First-principles data

With LDA, we obtain for Al2Co in Cmmm (at 5 GPa) a d_max from Co to its first coordination shell of 2.990 Å and a volumetric strain of -2.936 %. With GGA-PBEsol, we obtain for ordered ScIn0.5Ga0.5Se3 in R3 (-2% biaxial strain in the (0001) plane) (remark: doubtful: the gap is so narrow that the bands may be inverted) an electron band mass of 0.47 m_e. With GGA-PBEsol, we obtain for soda niter (NaNO3) (-0.75% biaxial strain in the (0001) plane) a (0001) out-of-plane strain of 0.912 %. With GGA-PBEsol, we obtain for MgSrTe2 in P4/mmm (remark: without LO-TO splitting) an ω_max(Γ) of 168 cm-1. With GGA-PBE, we obtain for a sheet of Sn3GeSSe7 a calculated electronic band gap of 0.51 eV. Calculations on Cu2InSb in P-6m2 with SevenNet-0 (machine-learned potential) yield a Hill shear modulus of 15.61 GPa, an E_Hill of 43.80 GPa, an elastic stiffness c11 of 93.42 GPa, an elastic stiffness c12 of 74.93 GPa, an elastic stiffness c13 of 56.34 GPa and an elastic stiffness c33 of 115.1 GPa. With GGA-PBE, we obtain for InCo2Ge in Fm-3m a volume of 13.9 Å3/atom. Calculations on Cu2FeWSb2 in P4mm (+1.5% uniaxial strain along [110]) with GGA-PBEsol yield a volume of 16.0 Å3/atom. Calculations on SnNbPb2O6 in P4/mmm with LDA yield a formation energy of -2.09 eV atom⁻¹. Calculations on RuCoGeSi in Pmn2_1 with LDA yield a calculated electronic band gap of 0.00 eV. Calculations on TiTa2C3 in P-3m1 (-1.5% biaxial strain in the (11-20) plane) with GGA-PBE yield a (11-20) out-of-plane strain of 0.890 %. Calculations on ordered Sc0.5Ga0.5N in R-3m (-0.5% biaxial strain in the (0001) plane) with GGA-PBE yield an a of 3.126 Å, a c-axis length of 14.98 Å, a D_calc of 5.605 g/cm³, a mean nearest-neighbour distance of 2.182 Å, a minimum first-shell coordination distance d_min of Sc of 2.221 Å and a d_max from Sc to its first coordination shell of 2.221 Å. Calculations on Bi2Te3 in R-3m (+0.8% biaxial strain in the (0001) plane) with PBE+D3(BJ) yield a lowest Γ-point phonon frequency excluding acoustic modes (imaginary reported as negative) of 42.04 cm-1. Calculations on ordered AlP0.25As0.25Sb0.5 in Cm (+2% biaxial strain in the (100) plane, other dimensions held) with GGA-PBEsol yield a total energy per atom referenced to zero strain of 9.049 meV atom⁻¹ and an average in-plane stress (tensile positive) of 2.787 GPa. Calculations on ordered Mo0.75W0.25S2 in Imm2 (+1.5% biaxial strain in the (010) plane) with LDA (remark: doubtful) yield an electron band mass of 0.60 m_e. With HSE, we obtain for a 2D sheet of BiSb3Se2Te4 (-0.8% uniaxial strain in its plane, at right angles to a shortest lattice vector) a calculated minimum direct band gap of 1.310 eV. Calculations on Al3GaIn2N6 in Cm (+1.6% uniaxial strain along [010]) with MACE-MPA-0 (machine-learned potential) yield a total energy per atom referenced to zero strain of 2.242 meV atom⁻¹ and a uniaxial stress (+ tensile, − compressive) of 3.558 GPa. Calculations on MoHf3Si4 in Pm with SCAN (remark: doubtful: it includes the strain energy of another functional's geometry) yield a formation energy of -0.61 eV atom⁻¹. Calculations on PbSi5C5Sn in P3m1 with rev-vdW-DF2 yield an electronic DOS in a window of about ±0.4 eV centered on the Fermi energy of 0.131 states/eV per atom. With LDA, we obtain for TaK2SbO6 in Fm-3m (remark: doubtful) a hole effective mass m_h* harmonically averaged over directions of 1.338 m_e. Calculations on NiCoGeSi in P2_1 (-3% biaxial strain in the (010) plane) with GGA-PBE yield an electronic DOS in a window of about ±0.2 eV centered on the Fermi energy of 0.458 states/eV per atom. Calculations on Ti2MgO4 spinel in Fd-3m (-1.6% biaxial strain in the (001) plane) with r²SCAN yield a D_calc of 4.090 g/cm³, a mean nearest-neighbour distance of 1.968 Å, a minimum first-shell coordination distance d_min of Ti of 2.038 Å, a d_max from Ti to its first coordination shell of 2.052 Å and a (001) out-of-plane strain of 1.875 %. Measurements on unstrained Ti2MgO4 (spinel, Fd-3m) find a density of 4.05 g/cm³ (pycnometry). Calculations on Mo5Ti3CN7 in Cm (+1.2% biaxial strain in the (010) plane) with GGA-PBE yield an a of 10.05 Å, a cell length b of 5.696 Å, a c-axis length of 5.686 Å, a D_calc of 7.484 g/cm³, a mean nearest-neighbour distance of 2.164 Å and a minimum first-shell coordination distance d_min of Ti of 2.135 Å. Calculations on TiSc2SrO6 in P4/mmm with rigid-ion Morse (force field) yield a volume of 13.2 Å3/atom. With PET-OMat-S (machine-learned potential), we obtain for WZrC2 in P-6m2 (+1% biaxial strain in the (0001) plane) a lowest Γ-point phonon frequency excluding acoustic modes (imaginary reported as negative) of 133.8 cm-1. With PBE0@PBE, we obtain for MgZn2O3 in C2/m a calculated electronic band gap of 4.18 eV. Measurements on MgZn2O3 (alloy, P63mc) find a band gap of 3.99 eV (film, optical transmission). With GGA-PBE, we obtain for Ga2Mg4O7 in P6_3/mmc a calculated minimum direct band gap of 2.786 eV. Calculations on Hg4SSe3 in P3m1 (+1.2% biaxial strain in the (0001) plane) with r²SCAN yield a (0001) out-of-plane strain of -1.048 %. With HSE03, we obtain for monoclinic InSe in C2/m a calculated minimum direct band gap of 1.598 eV. Measurements on InSe (hexagonal layered) find a smallest direct gap of 1.4 eV. With GGA-PBE, we obtain for ordered Mg0.75Zn0.25O in C2/m a calculated electronic band gap of 3.08 eV. Calculations on BP in F-43m (on the lattice of BAs) with GW (G0W0@PBE) yield a calculated electronic band gap of 2.15 eV. As measured, unstrained BP (zinc blende, F-43m) has a band gap of 2.02 eV (single crystal, 298 K, indirect, photo-emf at Au contact). Calculations on ordered Si0.875Ge0.125 in P-43m (-2.4% biaxial strain in the (001) plane) with GGA-PBEsol yield a total energy per atom referenced to zero strain of 12.57 meV atom⁻¹ and an average in-plane stress (tensile positive) of -4.229 GPa.